Simulation summary

With GFN1-xTB (tight binding), we obtain for TiS2 (Fm-3m) (at 4 GPa) a volume of 16 Å^3/atom. In the lab, TiS2 (C2/m) at ambient pressure shows a volume of 39.12 Å³/atom (diffraction).